{"compound": "Mg5ZnSn6Sb12", "space_group": "I-4, tetragonal", "method": "r²SCAN", "atomic volume [Å³ per atom]": 34.2}
{"compound": "Al7Sn2GeSiSb7", "space_group": "P3m1", "method": "r2SCAN+rVV10", "energy relative to competing phases [meV/atom]": 37, "atomization energy per atom [eV atom⁻¹]": 3.57}
{"compound": "LuHfN2", "space_group": "R-3m, rhombohedral", "method": "r²SCAN", "ΔH_f [eV atom⁻¹]": -2.03}
{"compound": "Nb4Fe5Sb4", "space_group": "P-43m, cubic", "method": "r²SCAN", "atomic volume [Å³ per atom]": 16.6}
{"compound": "BaCa2", "space_group": "P-3m1, trigonal", "method": "r²SCAN", "site magnetic moment (max.) [Bohr magnetons]": 0.12, "magnetization [T]": 0.00, "abs((N_↑ − N_↓)/(N_↑ + N_↓)) at E_F [%]": 23, "lowest energy among non-FM spin configurations, referenced to FM [meV per magnetic atom]": 5}
{"compound": "InCl3", "space_group": "C2/m, monoclinic", "lab value": "formation enthalpy -128.4 kcal/mol (298 K)", "method": "r²SCAN", "ΔH_f [eV atom⁻¹]": -1.40}
{"compound": "Zn3BeS4", "space_group": "P-43m, cubic", "system": "temperature: 300", "method": "Boltzmann equation in PET-MAD, on a structure that the potential relaxed and DFT didn't", "mean LTC at 300 K (phonon Boltzmann equation, machine-learned force field) [W m⁻¹ K⁻¹]": 19.86, "MLIP-BTE lattice thermal conductivity κ_L in the best-conducting direction at 300 K [W m⁻¹ K⁻¹]": 19.86, "min. principal κ_L (300 K, BTE, MLIP) [W m⁻¹ K⁻¹]": 19.86, "anisotropy factor κ_lat(max)/κ_lat(min) at T = 300 K from the BTE with MLIP force constants": 1.00, "average isotopically pure lattice thermal conductivity at 300 K (BTE, machine-learning potential) [W m⁻¹ K⁻¹]": 21.79, "mode-averaged relative phonon linewidth ⟨Γ/ω⟩ (MLFF + BTE, 300 K) [%]": 0.75}
{"compound": "CdIn2Sn", "space_group": "P4/mmm, tetragonal", "method": "G₀W₀@r2SCAN", "G0W0 electron lifetime at 2 eV [fs]": 11.6, "electron IMFP at 2 eV (G0W0) [nm]": 16.3, "electron IMFP at 5 eV (G0W0) [nm]": 3.0, "τ_h at 2 eV (G₀W₀) [fs]": 9.2, "hot-hole inelastic mean free path λ_h at 2 eV from one-shot GW [nm]": 11.3}
{"compound": "Zr3Ni2AlN", "space_group": "Fd-3m", "method": "r²SCAN", "density [g/cc]": 6.88, "energy relative to competing phases [meV/atom]": 5, "atomization energy per atom [eV atom⁻¹]": 5.94, "D(E_F) [per eV per atom]": 0.67}
{"compound": "BeGaBO4", "space_group": "I-4", "method": "r²SCAN", "highest principal lattice thermal conductivity (LTC) at 300 K from an r2SCAN phonon BTE calculation [W m⁻¹ K⁻¹]": 47.42, "lattice heat conductivity over linear thermal expansivity (λ_lat/α) at 300 K with the r2SCAN functional [MW/m]": 14.13}
{"compound": "MgZr4N6", "space_group": "C2/m, monoclinic", "system": "temperature: 300", "method": "PBEsol", "largest principal value of the PBEsol BTE lattice thermal conductivity tensor at 300 K [W m⁻¹ K⁻¹]": 7.44, "average lattice thermal conductivity of the isotopically pure crystal at 300 K (BTE, PBEsol) [W m⁻¹ K⁻¹]": 6.11, "PBEsol-BTE ratio of four-phonon to total scattering for heat-transporting modes at T = 300 K [%]": 19.4, "PBEsol BTE phonon MFP at 50% thermal conductivity accumulation at 300 K [nm]": 33.6, "lattice thermal conductivity along the a axis at 300 K from the Boltzmann transport equation with the PBEsol functional [W m⁻¹ K⁻¹]": 6.77, "lattice thermal conductivity along the b axis at 300 K from the Boltzmann transport equation with PBEsol [W m⁻¹ K⁻¹]": 4.18}
{"compound": "δ′-LiAl3", "space_group": "Pm-3m, cubic", "method": "r2SCAN, from the optical spectrum", "ω_p,intra [eV]": 8.83}
{"compound": "TaVNiB2", "space_group": "Imm2, orthorhombic", "method": "r²SCAN", "shear modulus of elasticity [GPa]": 198, "E-modulus [GPa]": 482}
{"compound": "K6SrBi", "space_group": "P4/nmm, tetragonal", "system": "wavelength: 633, thickness: 10", "method": "r²SCAN", "minimum ħω_p over polarizations [eV]": 0.54, "second-largest principal plasma energy ħω_p as a fraction of the largest": 1, "transparency bandwidth above the lowest plasmon energy [eV]": 0.00, "reflectance at 633 nm [%]": 21, "−ε_1/ε_2 at 633 nm": 0.15, "color coordinate L*": 44}
{"compound": "Ag2ZnSiTe4", "space_group": "I-4, tetragonal", "method": "TASK", "excess of the minimum direct energy gap over E_g (DFT, TASK functional) [eV]": 0.00}
{"compound": "Zn2AsCl", "space_group": "I-42d, tetragonal", "method": "r2SCAN+rVV10", "shear modulus of elasticity [GPa]": 14, "E-modulus [GPa]": 37}
{"compound": "(SF3)(BF4)", "space_group": "P63mc, hexagonal", "lab value": "(SF3)(BF4) (Pnma): volume 13.77 Å³/atom (diffraction)", "method": "r2SCAN+rVV10", "atomic volume [Å³ per atom]": 15.4}
{"compound": "Tl4MgTe7", "space_group": "P-421m, tetragonal", "method": "r2SCAN+rVV10", "atomic volume [Å³ per atom]": 31.7}
{"compound": "Mg2ScNbO6", "space_group": "R3", "system": "temperature: 300", "method": "Boltzmann equation in r2SCAN", "orientationally averaged κ_lat at 300 K from r2SCAN [W m⁻¹ K⁻¹]": 8.9, "worst-direction phonon thermal conductivity k_ph at 300 K (Boltzmann transport, r2SCAN) [W m⁻¹ K⁻¹]": 8.78, "anisotropy factor κ_lat(max)/κ_lat(min) at T = 300 K from the BTE with the r2SCAN meta-GGA": 1.03, "mean relative phonon linewidth at 300 K (BTE, r2SCAN) [%]": 1.60, "relative coherence contribution to the lattice thermal conductivity at 300 K (BTE, r2SCAN) [%]": 4.00}
{"compound": "CaPbZr2O6", "space_group": "Pmc21, orthorhombic", "method": "r²SCAN", "magnetic moment per atom [μB/atom]": 0.00}
{"compound": "Li16Cu5Al11", "space_group": "F-43m, cubic", "method": "r²SCAN", "atomic volume [Å³ per atom]": 14.6}
{"compound": "TiBr2", "space_group": "P63/mmc, hexagonal", "system": "NM calculation", "lab value": "TiBr2 (P-3m1): formation enthalpy -402 kJ/mol (298 K)", "method": "HSE06+D3", "ΔH_f [eV atom⁻¹]": -1.24}
{"compound": "ZnSc8Hf4Zr2N15 (310) surface", "space_group": "I4/m, tetragonal", "method": "r²SCAN", "specific surface energy [J/m²]": 1.47}
{"compound": "ScPtAl2", "space_group": "Cmcm", "method": "r²SCAN", "ΔH_f [eV atom⁻¹]": -1.05}
{"compound": "RbTlIn2Se4", "space_group": "P4/nbm", "system": "temperature: 600, bands: hse06, carriers: electrons, doping: 19", "method": "perturbation theory (r2SCAN)", "electronic dielectric constant supplied to AMSET": 6.6}
{"compound": "β-Li3Sb", "method": "r²SCAN", "ΔH_f [eV atom⁻¹]": -0.73}
{"compound": "HgSn3SbAs", "space_group": "P21/m, monoclinic", "method": "anisotropic Eliashberg theory in r2SCAN", "anisotropic Eliashberg T_c (r2SCAN) [K]": 5.1}
{"compound": "SrPd2Sn", "space_group": "R-3m, rhombohedral", "method": "PBEsol", "atomic volume [Å³ per atom]": 23.4}
{"compound": "SOF2", "space_group": "P21, monoclinic", "method": "HSE06+D3", "magnetic moment per atom [μB/atom]": 0.00}
{"compound": "Cd2GaSbS2", "space_group": "Cmc21, orthorhombic", "system": "bands: hse06, direction: fastest, kelvin: 300, field: 100, length: 50", "method": "ensemble Monte Carlo (on r2SCAN's valleys corrected by HSE06)", "peak drift velocity v_p of electrons [10⁷ cm/s]": 2.08, "field E at which electron v_d reaches 90% of v_max [kV/cm]": 18, "field strength at which the electron drift velocity v_d peaks [kV/cm]": 24, "relative decrease in electron velocity between the peak-velocity field and twice that field [%]": 38, "electron drift velocity at 100 kV/cm [10⁷ cm/s]": 0.76, "mean electron energy ⟨E⟩ (F = 100 kV/cm) [eV]": 0.952}
{"compound": "MnPdPt2O6", "space_group": "P2/m, monoclinic", "method": "r2SCAN+U", "atomic volume [Å³ per atom]": 11.5}
{"compound": "Sc2GeSe4", "space_group": "R-3m, rhombohedral", "method": "Meep, on r2SCAN+rVV10 with the gap of HSE06", "wire-grid extinction ratio (ER) at λ = 365 nm [dB]": 59.2, "TM transmittance of the wire-grid polarizer at 365 nm [%]": 57}